At the Stillinger-Weber (force field) level, cubic CdSe (space group F-43m) (under 6 GPa pressure) shows a mean atomic volume of 25 A^3/atom. Measurements on CdSe (P63mc) at ambient pressure find a volume of 28.05 Å³/atom (diffraction).